Simulation summary

* NaCl-type BaS: DFT (PBEsol) mean lattice thermal conductivity at 300 K 7.293 W/(m K), mean lattice thermal conductivity at 300 K with a single isotope of each element 7.330 W/(m K)
* Hf2VN3 (P-3m1, #164): PET-MAD-S 1.6 (machine-learned potential) elastic constant C44 182.1 GPa, Poisson's ratio (Hill average) 0.261, longitudinal speed of sound in a polycrystal 6.109 km/s, transverse speed of sound in a polycrystal 3.476 km/s, elastic Debye temperature 522.5 K
* ordered CdS0.5Se0.5 (P-4m2, #115), biaxially strained by -1.6% in the (001) plane: MACE-MPA-0 (machine-learned potential) volume 27.9 Å³/atom
* B1 ZnO: DFT (PBEsol) (remark: without LO-TO splitting) highest zone-center phonon 236 cm-1 [expt.: ZnO (P63mc): highest zone-centre phonon = 551.7 cm⁻¹ (single crystal, 10 K, inelastic neutron scattering)]
* IrAl3 (P6_3/mmc, #194), biaxially strained by -1.5% in the (0001) plane: RPBE calculated band gap 0.00 eV
* CaAlSiH (P3m1, #156), biaxially strained by -1% in the (0001) plane: PBEsol+D3 volume 16.3 Å³/atom
* NaLi5S3 (Imm2): r2SCAN meta-GGA hole mass (harmonic mean over directions) 0.834 m_e
* CuMgAs (P4/nmm, #129): revTPSS volume 16.7 Å³/atom [expt.: volume = 16.31 Å³/atom (diffraction)]
* ordered Sc0.5Ga0.5N (R-3m, #166): PBEsol+SOC calculated band gap 0.76 eV
* Zr3ScN4 (Pm-3m): DFT (PBEsol) formation energy -2.03 eV/atom
* CaZn2As2 (P-3m1, #164): PET-OMAD-S (machine-learned potential) elastic constant C44 26.88 GPa, Poisson's ratio (Hill average) 0.262, longitudinal speed of sound in a polycrystal 4.577 km/s, transverse speed of sound in a polycrystal 2.600 km/s, elastic Debye temperature 315.2 K
* K2Te (Fm-3m), at 3 GPa: DFT (PBE) calculated band gap 2.61 eV